Within r²SCAN, V(OH)F (#9) is found to have a maximum altermagnetic splitting ΔE_max of 0.33 eV, a mean altermagnetic band splitting of 0.075 eV and an energy of the lowest non-altermagnetic order relative to the lowest altermagnetic order of 15.5 meV per magnetic atom.
V_{Se} in SnP₂Se₆ (#146) was studied in the study of a defect (r2SCAN+rVV10, against HSE06's band edges), where its energy of formation of the defect with the Fermi energy at the gap centre, in the growth limit that favours it equals 0.71 eV.
Within r²SCAN, CeCo2Ni2Si (Cmmm) is found to have a mean atomic volume of 13 Å³ per atom.
Cs₂Co₂O₅ (#64) was studied in r²SCAN, where its mean atomic volume equals 21 Å³ per atom.
CuSi2O5 (Imm2) was studied in r2SCAN+rVV10, where its mean atomic volume equals 14 Å³ per atom.
Within r²SCAN, Hf₃InB (#221) is found to have a density of 11.39 g/cm3, an E_hull (compound itself excluded from the hull) of 11 meV atom⁻¹, an energy of cohesion of 5.98 eV atom⁻¹ and a total density of states (TDOS) at E_F of 0.46 per eV per atom.
BaSrFe₄O₈ (#162) was studied in r²SCAN, where its formation enthalpy equals -2.2 eV atom⁻¹.
Within r2SCAN+rVV10, AgGa₂Cl₈ (#12) is found to have a mean atomic volume of 27 Å³ per atom.
YNiBi₂ (#129) was studied in r²SCAN, where its density equals 9.76 g/cm3, its E_hull (compound itself excluded from the hull) equals 63 meV atom⁻¹, its energy of cohesion equals 3.84 eV atom⁻¹ and its total density of states (TDOS) at E_F equals 0.54 per eV per atom.
Within r²SCAN, Co₃NiPtCu (#5) is found to have an E_hull (compound itself excluded from the hull) of 102 meV atom⁻¹ and a total density of states (TDOS) at E_F of 0.82 per eV per atom.
zirconium(III) bromide (ZrBr₃) (#12) was studied in optB86b-vdW, where its mean atomic volume equals 30 Å³ per atom.
Within r²SCAN, La₂CoN (#164) (remark: the magnetic order is undecided) is found to have a max. atomic moment of 1.59 μB, a spontaneous magnetization of 0.06 T, a modulus of the electron spin polarization P(E_F) of 19 % and an E(lowest non-FM order) − E(FM) of -2 meV per magnetic atom.
Within r²SCAN, CsSeF₇ (#146) is found to have a density of 3.52 g/cm3, an E_hull (compound itself excluded from the hull) of 44 meV atom⁻¹ and an energy of cohesion of 3.00 eV atom⁻¹.
trigonal BaSi2 (P-3m1) was studied in r²SCAN, where its mean atomic volume equals 26 Å³ per atom. In experiments on BaSi2 (P-3m1), the volume is 25.20 Å³/atom (diffraction).
Within PBE0, potassium tetrafluoroiodate(III) (KIF₄) (#123) is found to have a formation enthalpy of -1.9 eV atom⁻¹.
Within r²SCAN, MgPtIn₂ (#63) is found to have a bulk elastic modulus of 89 GPa.